Bi₄O₄Se₃ (space group Cm, No. 8) was studied in DFT (r2SCAN), where its E_form equals -0.9 eV per atom.
Within r2SCAN+rVV10, Bi₃Sc₄Te (space group Cmmm, No. 65) is found to have an E_form of -1.0 eV per atom.
AlBiTeO₆ (space group P312, No. 149) was studied in DFT (r2SCAN), where its E_form equals -1.8 eV per atom.
Within r2SCAN+rVV10, Hg₂YTe (space group Cmcm, No. 63) is found to have an E_form of -0.9 eV per atom.
Within hybrid DFT (HSE06), Bi₂LaO₄Cl (space group P4/mmm, No. 123) is found to have an E_form of -2.0 eV per atom.
Within DFT (r2SCAN), GaCa₄Si₃ (space group Pmm2, No. 25) is found to have an E_form of -0.6 eV per atom.
Within hybrid DFT (HSE06), Dy3GaO6 (space group Cmc21) is found to have an E_form of -3.3 eV per atom.
Within DFT (r2SCAN), HfSrGeO₅ (space group C2/c, No. 15) is found to have an E_form of -3.0 eV per atom.
Within DFT (r2SCAN), hcp Li (space group P6₃/mmc, No. 194) is found to have an E_form of 0.0 eV per atom.
ThLa₄Sb₅ (space group I4/m, No. 87) was studied in DFT (r2SCAN), where its E_form equals -1.5 eV per atom.
Within hybrid DFT (HSE06), Zn2Sc2O5 (space group R3m) is found to have an E_form of -2.7 eV per atom.
Within DFT (r2SCAN), Ni₈Co (space group I4/mmm, No. 139) is found to have an E_form of 0.0 eV per atom.
Within r2SCAN+rVV10, SnZnY (space group P6₃/mmc, No. 194) is found to have an E_form of -0.6 eV per atom.
Sr2GaGeP (space group P21/m) was studied in DFT (r2SCAN), where its E_form equals -0.9 eV per atom.
CdP (space group Pbca, No. 61) (without spin polarization) was studied in DFT (r2SCAN), where its E_form equals -0.1 eV per atom.
Ta2PdS6 (space group C2/m) was studied in vdW-DF3-opt2, where its E_form equals -0.9 eV per atom.
Within r2SCAN+rVV10, La₅Te₅S₂ (space group C2/m, No. 12) is found to have an E_form of -2.0 eV per atom.
ZnK₂GeTe₄ (space group I4̄2m, No. 121) was studied in DFT (r2SCAN), where its E_form equals -0.7 eV per atom.
Within DFT (r2SCAN), Zr₄ScN₄ (space group I4/m, No. 87) is found to have an E_form of -1.8 eV per atom.
Within DFT (r2SCAN), HgPt₅P (space group P4/mmm, No. 123) is found to have an E_form of -0.3 eV per atom.
Within DFT (r2SCAN), CaS (space group F-43m) is found to have an E_form of -2.1 eV per atom. Measurements on CaS (Fm-3m) find a formation enthalpy of -2.5 eV/atom (298 K).
Ta₂NiO₆ (space group P4₂/mnm, No. 136) was studied in DFT (r2SCAN), where its E_form equals -2.7 eV per atom.
Within hybrid DFT (HSE06), Sc₂O₃ (space group R3̄c, No. 167) is found to have an E_form of -3.7 eV per atom. Experiment gives Sc2O3 (Ia-3) a formation enthalpy of -1908.7 kJ/mol (298 K).
ZnCd₄Te₅ (space group R3m, No. 160) was studied in DFT (r2SCAN), where its E_form equals -0.6 eV per atom.